First-principles data

Within PBEsol, Al9CoRuMo (R3) is found to have a density of states within about 0.4 eV of the Fermi level of 0.386 states/eV per atom, a spin polarisation near the Fermi level of -34.08 % and a largest spin moment on one atom of 0.933 μB.

Y5Mn3Sb8 (R-3m) was studied in HSE06, where its calculated band gap equals 0.00 eV.

Within vdW-DF, Sn2RuNiLa (P4/nmm) is found to have a density of states within about 0.2 eV of the Fermi level of 0.585 states/eV per atom.

C9H5F3MoO3 (P1) (at 4 GPa) was studied in rVV10 (remark: doubtful), where its hole mass (harmonic mean over directions) equals 6.282 m_e.

Within r2SCAN, ZnAl2GeO6 (P-6m2) is found to have a density of states within about 0.2 eV of the Fermi level of 0.068 states/eV per atom.

Within PBEsol, Au2Pd6W (C2/m) is found to have a density of 14.90 g/cm³, a mean distance to the nearest neighbour of 2.707 Å, a lattice constant a of 8.766 Å, a lattice constant b of 3.949 Å, a lattice constant c of 8.256 Å and a β of the conventional cell of 108.5 °.

Within rVV10, C4H6N2Se4 (P-1) (at 1 GPa) (remark: doubtful) is found to have a hole mass (harmonic mean over directions) of 1.416 m_e.

Within vdW-DF3-opt2, PbPtTi (F-43m) is found to have a volume of 20.7 Å³/atom.

Within r2SCANh, orthorhombic tungsten trioxide (Pbcn) (pressurized to 12 GPa) is found to have a calculated smallest direct gap of 2.862 eV. In the lab, WO3 (P21/c) at ambient pressure shows a smallest direct gap of 3.5 eV (direct optical gap, photoelectrochemical).

PtNi5Si3 (Amm2) was studied in MACE-MPA-0 (machine-learned potential), where its shear modulus (Hill average) equals 49.04 GPa, its Young's modulus (Hill average) equals 135.1 GPa, its Poisson's ratio (Hill average) equals 0.377, its longitudinal speed of sound in a polycrystal equals 5.308 km/s, its transverse speed of sound in a polycrystal equals 2.357 km/s and its elastic Debye temperature equals 346.1 K.

Within HSE06+BSE, C8H2F4S4 (C2/m) (at 4.5 GPa) is found to have a binding energy of the lowest direct exciton of 1.819 eV.

KNbN2 (Fd-3m) was studied in r2SCAN, where its calculated band gap equals 1.94 eV.

Within mBJ, GeSi2O6 (C222) (ε_biax = +0.8% in the (001) plane) is found to have a calculated smallest direct gap of 7.264 eV.

Within PBEsol, Zn2CaO3 (Immm) is found to have a hole mass (harmonic mean over directions) of 1.104 m_e, a shear modulus (Hill average) of 52.58 GPa, a Young's modulus (Hill average) of 139.6 GPa, a Poisson's ratio (Hill average) of 0.328 and a longitudinal speed of sound in a polycrystal of 6.212 km/s.

PbO (Pmn21) was studied in LDA, where its calculated band gap equals 1.63 eV. Experimentally, PbO (tetragonal alpha-PbO, P4/nmm) has a band gap of 1.9 eV (optical measurement).

GaLa2Te (Cmcm) was studied in r2SCAN, where its volume equals 31.6 Å³/atom.